* Ag4SnSe5 (space group P1): DFT-r2SCAN magnetic moment 0.00 μB per atom
* MnSn(BO3)2 (space group R-3): DFT-HSE06 magnetic moment 0.00 μB per atom; vs measured: saturation moment per atom 0.502 μB (powder, in a saturating field, 1.8 K, saturation magnetization in fields up to 14 T)
* Mg4ZrTi5O16 (space group P1): DFT-r2SCAN magnetic moment 0.00 μB per atom
* cristobalite-like GeSe2 (space group I-42d): r2SCAN+rVV10 magnetic moment 0.00 μB per atom
* CaNiPd3O8 (space group R-3m, rhombohedral): r2SCAN+U magnetic moment 0.00 μB per atom
* Ti2GaGe3 (space group Amm2): DFT-r2SCAN magnetic moment 0.00 μB per atom
* SrCa2WN4 (space group Pbca): DFT-r2SCAN magnetic moment 0.00 μB per atom
* Sc3SnN (space group Pm-3m): r2SCAN+rVV10 magnetic moment 0.00 μB per atom
* Ag2CdO4 (space group I41/amd): DFT-r2SCAN magnetic moment 0.00 μB per atom
* Zr2CoNi (space group Amm2, orthorhombic): DFT-r2SCAN magnetic moment 0.00 μB per atom
* La2WN3 (space group C2/m, monoclinic): DFT-r2SCAN magnetic moment 0.00 μB per atom
* ErNiO3 perovskite (space group P21/c, monoclinic): r2SCAN+U (remark: 4f moments left out) magnetic moment 0.20 μB per atom